DFT results

compound	space group	case	expt.	functional	remark	result
CaYRu2Si2	P4mm	-	-	r²SCAN+SOC	-	cell volume per atom 19.5 A^3/atom
orthorhombic K4SiGeP4	I222	-2% uniaxial strain along [001]	-	DFT-PBEsol	without LO-TO splitting	highest phonon wavenumber at q = 0 (without LO–TO splitting) 447 cm-1
triclinic TlIn3H4S4	P1	-	-	r²SCAN+D3(BJ)	-	computed E_g^dir 1.666 eV
monoclinic ZrSn2S2Se4	C2/m	at 2 GPa	-	r²SCAN+D3(BJ)	-	cell parameter a 13.67 Å; unit cell dimension b 3.726 Å; cell length c 8.622 Å; crystal density 5.501 g/cm^3; mean NN distance 2.625 Å; shortest Zr nearest-neighbour distance 2.678 Å
orthorhombic TiRh2	Cmmm	-	-	DFT-PBEsol	-	enthalpy of formation -0.72 eV/atom
Ba2SrAu	Amm2	-	-	MACE-MPA-0 (machine-learned potential)	-	bulk modulus 15 GPa
Heusler TiCu2Al	-	-	volume 13.66 Å³/atom (diffraction)	MS0	-	cell volume per atom 13.3 A^3/atom
cubic Hf3ZrC	Pm-3m	-	-	vdW-DF-C09	-	cell volume per atom 18.6 A^3/atom
HfSnSSe3	P3m1	at 1.5 GPa	-	hybrid DFT (HSE06)	-	computed band gap E_g 1.18 eV
rhombohedral V2AlC	R-3m	-	V2AlC (P63/mmc): resistivity 25 μΩ cm (300 K)	DFT-PBEsol	-	room-temperature resistivity 32.2 μΩ-cm
Mg2GeSiN4	I-4	-	-	DFT-PBEsol	-	stiffness matrix element C33 183.9 GPa; stiffness matrix element C44 149.8 GPa; ν_H 0.278; longitudinal wave velocity of the polycrystalline aggregate 8.608 km/s; transverse wave speed c_T in a polycrystalline solid 4.771 km/s; Debye temperature from elastic wave velocities 707.6 K
trigonal Ni2Ga2Pb	P-3m1	-	-	DFT-PBEsol	-	cell volume per atom 16.0 A^3/atom
YLaSi2	Pmc21	on the lattice of CaLaSi2	-	DFT-PBEsol	-	λ_ep 0.343; electron mean free path λ (300 K) 4.258 nm
trigonal B4NP2Sb	P3m1	-	-	PET-OMat-S (machine-learned potential)	-	stiffness matrix element C11 -952.0 GPa; stiffness matrix element C12 1288 GPa; stiffness matrix element C13 60.31 GPa; stiffness matrix element C33 394.9 GPa; stiffness matrix element C44 -89.80 GPa
tetragonal Cd2HgS2Te	I-4m2	-	-	hybrid DFT (HSE06)	-	cell parameter a 4.348 Å; cell length c 18.20 Å; crystal density 5.956 g/cm^3; mean NN distance 2.617 Å
cubic Ir7In	Fm-3m	-	-	PET-OMat-S (machine-learned potential)	without LO-TO splitting	highest phonon wavenumber at q = 0 (without LO–TO splitting) 223 cm-1